When FeCoO4 (Imm2) is calculated with DFT-PBEsol, the net magnetic moment μ is 0.1 Bohr magnetons per atom.
When Fe3Sn (P63/mmc) (+0.5% isotropic strain within the (10-10) plane) is calculated with HSEsol, the net magnetic moment μ is 2.1 Bohr magnetons per atom. In experiments on Fe3Sn (P63/mmc), the net moment is 1.7 μB/atom (at 2 K, by SQUID magnetometry, on a single crystal).
We ran optPBE-vdW on Ni2Co3In3 (P-62m) (fixed Pd2Co3In3 cell) and found that its net magnetic moment μ is 0.6 Bohr magnetons per atom.
We ran WC on KAc2OsSe6 (Fm-3m) and found that its net magnetic moment μ is 0.1 Bohr magnetons per atom.
We ran DFT-HSE06 on Ti2VSe6 (C2/m) and found that its net magnetic moment μ is 0.2 Bohr magnetons per atom.
When MgMn2B2 (I4/mmm) is calculated with DFT-PBEsol, the net magnetic moment μ is 0.2 Bohr magnetons per atom.
When FeRh4ZnPb2 (P4/mmm) is calculated with rVV10, the net magnetic moment μ is 0.5 Bohr magnetons per atom.
When Nb2Ru7Co (P3m1) is calculated with DFT-PBEsol, the net magnetic moment μ is 0.1 Bohr magnetons per atom.
When Cr4AgZnSe8 (F-43m) is calculated with PBEsol+SOC, the net magnetic moment μ is 0.8 Bohr magnetons per atom.
We ran BEEF-vdW on MnFe3Co3Pt (Pmm2) (+2.4% biaxial strain in the (010) plane, other dimensions held) and found that its net magnetic moment μ is 2.1 Bohr magnetons per atom.
We ran DFT (LDA) on SnTaVS6 (P-31m) (remark: not the ground state) and found that its net magnetic moment μ is 0.0 Bohr magnetons per atom.
When Fe3CoMnNi (P4mm) (+1.6% isotropic strain within the (001) plane) is calculated with optB86b-vdW, the net magnetic moment μ is 1.8 Bohr magnetons per atom.
When MnF3 (Pm-3m) (spins alternating (111) planes) is calculated with DFT-PBEsol, the net magnetic moment μ is 0.0 Bohr magnetons per atom.
When Eu2HgSeTe2 (I4/mmm) is calculated with AM05+U+SOC, the net magnetic moment μ is 2.3 Bohr magnetons per atom.
We ran DFT (LDA) on RuCo (Pmma) and found that its net magnetic moment μ is 0.3 Bohr magnetons per atom.
When Y5Rh2O12 (C2/m) (at 8 GPa) is calculated with DFT-HSE06, the net magnetic moment μ is 0.2 Bohr magnetons per atom.
When Mn6CAs2 (P-31m) (at 10 GPa) is calculated with DFT-PBEsol (remark: doubtful), the net magnetic moment μ is 0.1 Bohr magnetons per atom.
When CaMnAsH (P4/nmm) is calculated with PBEsol+SOC, the net magnetic moment μ is 0.4 Bohr magnetons per atom.
We ran DFT-r2SCAN on Fe2MnNi4 (Imm2) (remark: doubtful: it relaxed to a cell whose proportions differ from the given one's by over 8%) and found that its net magnetic moment μ is 1.7 Bohr magnetons per atom.
When V2MoS6 (P-6m2) is calculated with rev-vdW-DF2, the net magnetic moment μ is 0.2 Bohr magnetons per atom.
We ran DFT-HSE06 on Y2PdMn3Al4 (P-4m2) and found that its net magnetic moment μ is 1.2 Bohr magnetons per atom.
When VTe2 (P63mc) is calculated with BEEF-vdW (remark: doubtful), the net magnetic moment μ is 0.4 Bohr magnetons per atom.
When Mo3Co3Pt2 (Pmm2) is calculated with DFT-HSE06, the net magnetic moment μ is 0.9 Bohr magnetons per atom.
We ran TASK on Rb2MnCl4 (I4/mmm) and found that its net magnetic moment μ is 0.7 Bohr magnetons per atom.